[MS-PBEl] ScHf3Te8 (space group #12), neutral antisite scandium on the hafnium sublattice (Sc_Hf) (site 1 of 2), 24-atom host supercell, chemical potentials taken from the elemental phases (remark: doubtful: it includes the strain energy of another functional's geometry): defect formation energy = -0.3 eV
[MS-B86bl] ZrTiN2 (space group #141), neutral nitrogen-site vacancy (V_N), 32-atom host supercell, chemical potentials taken from the elemental phases (remark: doubtful: it includes the strain energy of another functional's geometry): defect formation energy = 2.6 eV
[r²SCAN+D3(BJ)] ZrSnSe4 (space group Pmn21), sheet, 2 layers: density of states within about 0.2 eV of the Fermi level = 0.167 states/eV per atom
[GGA-PBEsol] NpH2 (space group Fm-3m), (111) surface, 14.8 Å film (remark: not the ground state): net moment = 1.3 μB per atom
[MS-PBEl] Pd14CuBi (space group #38), neutral palladium-site vacancy (V_Pd) (site 3 of 7), 32-atom host supercell, chemical potentials taken from the elemental phases (remark: doubtful: it includes the strain energy of another functional's geometry): defect formation energy = 1.1 eV
[r²SCAN] Sn2Ge2S6SeTe (space group #8): energy of formation = -0.3 eV per atom
[GGA-PBEsol] BaIrGa6 (space group #123), potassium-on-barium substitution (K_Ba), sublattice concentration 1/4: substitution energy = 1.7 eV
[r²SCAN] MgZnO2 (space group P3m1), neutral O vacancy (site 6 of 6), 36-atom cell: theoretical widest gap near the Fermi level = 1.846 eV, theoretical gap between filled and empty levels = 1.846 eV [measured: MgZnO2 (alloy, P63mc): band gap = 4.5 eV (film)]
[GGA-PBEsol] AlB2-type ScB2: density of states within about 0.2 eV of the Fermi level = 0.307 states/eV per atom, mean Fermi velocity = 6.066 10⁵ m/s
[optB88-vdW] La2NiAl4Ge2 (space group #139), yttrium-on-lanthanum substitution (Y_La), sublattice concentration 1/8: density of states within about 0.4 eV of the Fermi level = 0.444 states/eV per atom
[GGA-PBEsol] Ti4VGa3 (space group #140), (101)-oriented surface, film 11.0 angstroms in thickness: density of states within about 0.2 eV of the Fermi level = 1.156 states/eV per atom, spin polarisation near the Fermi level = -2.48 %, largest spin moment on one atom = 0.617 μB
[vdW-DF-C09] Cr3Ni5 (space group #65), gold-on-nickel substitution (Au_Ni) (site 1 of 3), sublattice concentration 1/20 (remark: doubtful): density of states within about 0.4 eV of the Fermi level = 1.219 states/eV per atom, spin polarisation near the Fermi level = 34.24 %, net spin moment of the cell = 8.898 μB, largest spin moment on one atom = 1.667 μB
[GGA-PBEsol] VMo4Si3 (space group #140), (101)-oriented surface, film 8.6 angstroms in thickness: density of states within about 0.2 eV of the Fermi level = 0.842 states/eV per atom
[AM05] Ca3Pt7Al2 (space group C2/m), neutral Ca vacancy (16-fold site), 36-atom cell, from the pure elements (remark: doubtful: it includes the strain energy of another functional's geometry): defect formation energy = 2.7 eV
[rev-vdW-DF2] LaGaSe2 (space group #31), neutral gallium-site vacancy (V_Ga), 32-atom simulation cell: theoretical widest gap near the Fermi level = 1.419 eV, theoretical gap between filled and empty levels = 0.000 eV
[r²SCAN] V13Cr3 (space group #38), neutral vanadium-site vacancy (v_V) (site 5 of 7), 32-atom simulation cell: density of states within about 0.4 eV of the Fermi level = 1.286 states/eV per atom
[HSE12s] Pt5Ag7 (space group Pm): density of states within about 0.4 eV of the Fermi level = 0.319 states/eV per atom
[GGA-PBEsol] InGa3N2Sb2 (space group C2): density of states within about 0.4 eV of the Fermi level = 0.178 states/eV per atom
[GGA-PBEsol] Ti8Ta2Al4C5Cl (space group #8), distant pair (remark: doubtful: the reference from which the result counts may be unsound): interaction energy of the pair (negative for attraction) = 0.299 eV
[r²SCAN+rVV10] MgVO3 (space group Cmcm): largest spin moment on one atom = 0.788 μB
[HSE12s] Ta4SnC2As (space group #187), hafnium-on-tantalum substitution (Hf_Ta) (site 1 of 2), sublattice concentration 1/16: density of states within about 0.4 eV of the Fermi level = 0.338 states/eV per atom
[AM05] W2Ni3IrCo2 (space group Pm) (remark: doubtful: it includes the strain energy of another functional's geometry): energy of formation = -0.1 eV per atom
[HSE03] Cu3BiS4 (space group #121), cobalt-on-copper substitution (Co_Cu) (site 1 of 2), dopant: Co, 16.7%: density of states within about 0.4 eV of the Fermi level = 0.352 states/eV per atom
[PET-MAD-S 1.6 (machine-learned potential)] Sr2GeNAs (space group #11): volume = 23 Å³ per atom
[r²SCAN] In4Ga3AlSb8 (space group #6), zinc-on-gallium substitution (Zn_Ga) (site 1 of 3), sublattice concentration 1/6: substitution energy = 0.4 eV
[DFT-LDA] Zr3Nb3Au2 (space group R32) (remark: doubtful: it includes the strain energy of another functional's geometry): energy of mixing from Nb3Au and Zr3Au in the Pm-3n structure = -20.85 meV/atom
[SCAN] GeSi4C2 (space group #8), neutral hydrogen in an interstitial position (H_i), 42-atom host supercell, chemical potentials taken from the elemental phases (remark: doubtful: it includes the strain energy of another functional's geometry): defect formation energy = 0.4 eV
[optB88-vdW] PdCu5 (space group #65), (100)-oriented surface, film 5.5 angstroms in thickness: density of states within about 0.2 eV of the Fermi level = 0.313 states/eV per atom
[GGA-PBEsol] Rb5NaO2Te (space group P4/mmm), As substituting for Te, 1 in 4: substitution energy = 2.8 eV
[HISS] In2CrAlO6 (space group #146), mercury-on-aluminum substitution (Hg_Al), sublattice concentration 1/4 (remark: doubtful: the run may have ended in a false, metastable or unconverged electronic or spin state): theoretical widest gap near the Fermi level = 3.117 eV, theoretical gap between filled and empty levels = 0.000 eV
[HSE12] MgMn2F6 (space group #148), (0001)-oriented surface, film 15.2 angstroms in thickness (remark: doubtful: the cell's symmetry or starting geometry may have kept it from a lower structure): theoretical band gap = 5.3 eV
[r²SCAN-L] Mg3TiNi4 (space group P4/mmm), Ag substituting for Ni (9-fold site), 1 in 16 (remark: doubtful: it includes the strain energy of another functional's geometry): substitution energy = 1.0 eV